| compound | symmetry | method | result | experiment |
|---|---|---|---|---|
| C$_{4}$O$_{5}$Zr | Pm, monoclinic | r2SCAN+rVV10 | magnetization M 0.0 Bohr magnetons per atom | - |
| Rb$_{2}$BaO$_{2}$ (rubidium barium oxide) | P$\bar{3}$m1, trigonal | r2SCAN+rVV10 | mass density 4.67 g/cm³; formation energy with respect to competing phases 48 meV/atom; cohesive energy E$_{c}$ 3.68 eV atom⁻¹ | - |
| SbTeI | R3m | r2SCAN+D4 | mass density 5.58 g/cm³ | SbTeI (orthorhombic): density = 5.96 g/cm³ (X-ray density) |
| Th4Si3Te2 | R-3m | DFT (r2SCAN) | r.m.s. velocity on the Fermi surface 4.82 10⁵ m/s; intermediate-to-minimum plasma frequency ratio 2.7 | - |
| CSiTi$_{2}$ MAX phase | - | DFT (PBEsol) | volume per atom 13 Å³/atom | - |
| InTe (indium telluride) | R3m, rhombohedral | r2SCAN+rVV10 | mass density 5.63 g/cm³; formation energy with respect to competing phases -41 meV/atom; cohesive energy E$_{c}$ 3.01 eV atom⁻¹ | InTe (tetragonal, I4/mcm): density = 6.29 g/cm³ |
| Hf3Nb3Sn2B | P-62m | DFT (r2SCAN) | magnetization M 0.0 Bohr magnetons per atom | - |
| CdGeO$_{8}$P$_{2}$ | C2/m, monoclinic | DFT (r2SCAN) | mass density 4.56 g/cm³; formation energy with respect to competing phases 8 meV/atom; cohesive energy E$_{c}$ 4.98 eV atom⁻¹ | - |
| SrCdZnO$_{3}$ (strontium cadmium zinc oxide) | Cc, monoclinic | DFT (PBEsol) | magnetization M 0.0 Bohr magnetons per atom | - |
| LiH2PO4 | Pna21 | DFT (r2SCAN) | volume per atom 10 Å³/atom | volume = 10.29 Å³/atom (diffraction) |
| Li$_{2}$Mg$_{4}$Hf$_{9}$N$_{14}$ (lithium magnesium hafnium nitride) | R$\bar{3}$m, rhombohedral | r2SCAN+rVV10 | hyperbolic window width ΔE 0.00 eV; C*$_{ab}$ 24; L* 65; CIELAB a* 8; b* value 23; lowest of the three principal plasma energies 0.05 eV | - |
| CHf$_{3}$Si$_{3}$V$_{2}$ | P6$_{3}$/mcm, hexagonal | r2SCAN+rVV10 | mass density 9.44 g/cm³; formation energy with respect to competing phases 7 meV/atom; cohesive energy E$_{c}$ 6.67 eV atom⁻¹; electronic density of states at the Fermi level N(E$_{F}$) 0.25 per eV per atom | - |
| Lu$_{3}$H (lutetium hydride) | R3m, rhombohedral | DFT (PBE) | volume per atom 23 Å³/atom | - |
| TiO(SO4) | Cmcm | r2SCAN+D3 | ΔE$_{f}$ -2.2 eV atom⁻¹ | TiO(SO4) (phase not stated): formation enthalpy = -1637 kJ/mol, or -2.4238 eV/atom (298 K) |
| PdBi intermetallic | P6$_{3}$/mmc, hexagonal | r2SCAN+rVV10 | mass density 11.75 g/cm³; formation energy with respect to competing phases -44 meV/atom; cohesive energy E$_{c}$ 3.80 eV atom⁻¹; electronic density of states at the Fermi level N(E$_{F}$) 0.42 per eV per atom | density = 11.88 g/cm³ (sobolevskite, X-ray density) |
| CaCd2Sb2 | P63/mmc | r2SCAN+rVV10 | ΔE$_{f}$ -0.5 eV atom⁻¹ | - |
| TlScTe$_{2}$ (thallium scandium telluride) | R$\bar{3}$m, rhombohedral | r2SCAN+rVV10 | lowest zone-center optical phonon frequency 46 cm^-1; top of the phonon spectrum at Γ with the LO–TO correction applied 252 cm^-1 | - |
| AgTcO$_{3}$ (silver technetium oxide) | Pm$\bar{3}$m, cubic | DFT (r2SCAN) | max. atomic moment 0.69 μB; magnetization 0.00 T; magnitude of the spin polarisation of the Fermi-level density of states 0.0 %; magnetic energy difference ΔE = E$_{other}$ − E$_{FM}$ (lowest-energy other order) -49 meV per magnetic atom | - |
| MgCl$_{2}$ (magnesium chloride) | P$\bar{3}$1m, trigonal | DFT (r2SCAN) | volume per atom 21 Å³/atom | MgCl2 (P-3m1): volume = 22.68 Å³/atom (diffraction) |
| KO$_{12}$SeTeV$_{3}$ | P6$_{3}$, hexagonal | DFT (r2SCAN) | mass density 3.84 g/cm³; formation energy with respect to competing phases 2 meV/atom; cohesive energy E$_{c}$ 4.97 eV atom⁻¹ | - |
| CuIn$_{2}$ intermetallic | Fm$\bar{3}$m, cubic | DFT (r2SCAN) | magnetization M 0.0 Bohr magnetons per atom | - |
| VPtIn intermetallic | F$\bar{4}$3m, cubic | DFT (PBE) | mass density 10.34 g/cm³; formation energy with respect to competing phases 280 meV/atom; cohesive energy E$_{c}$ 4.61 eV atom⁻¹ | - |
| MgHg$_{2}$ intermetallic | Fddd, orthorhombic | DFT (r2SCAN) | magnetization M 0.0 Bohr magnetons per atom | - |
| Rb$_{2}$AuAs (rubidium gold arsenide) | Cmcm, orthorhombic | r2SCAN+rVV10 | lowest zone-center optical phonon frequency 43 cm^-1; top of the phonon spectrum at Γ with the LO–TO correction applied 222 cm^-1 | - |
| MgRh5Hg2B2 | P4/mbm | a learned potential, quasi-harmonic to first order, on a structure that the potential relaxed and DFT didn't | thermal expansion coefficient along the c axis at 300 K from a machine-learned potential 10.5 ×10⁻⁶ K⁻¹ | - |
| Na$_{2}$Pt$_{2}$B (sodium platinum boride) | P4/mbm, tetragonal | DFT (PBEsol) | mass density 9.32 g/cm³; electronic density of states at the Fermi level N(E$_{F}$) 0.14 per eV per atom | - |
| LiScTe2 | P3m1 | hybrid DFT (HSE06) | computed lowest direct bandgap 2.18 eV | - |
| BaPtP (barium platinum phosphide) | P$\bar{6}$m2, hexagonal | r2SCAN+rVV10 | hyperbolic window width ΔE 0.73 eV; C*$_{ab}$ 21; L* 80; CIELAB a* -7; b* value 19; lowest of the three principal plasma energies 1.15 eV | - |
| LaMgPb intermetallic | P$\bar{6}$2m, hexagonal | DFT (PBE) | magnetization M 0.0 Bohr magnetons per atom | - |
| alpha-O$_{2}$Te | - | G₀W₀@r2SCAN (with r2SCAN's spin-orbit coupling added) | computed G0W0+SOC direct band gap 4.57 eV; computed minimum direct gap minus fundamental gap from G0W0 with spin-orbit coupling 0.07 eV | - |
| ZrTcSb (zirconium technetium antimonide) | F$\bar{4}$3m, cubic | DFT (r2SCAN) | volume per atom 22 Å³/atom | - |
| BiTe$_{2}$ (bismuth telluride) | P$\bar{3}$m1, trigonal | r2SCAN, from the optical spectrum | plasma frequency of the conduction electrons 7.19 eV | - |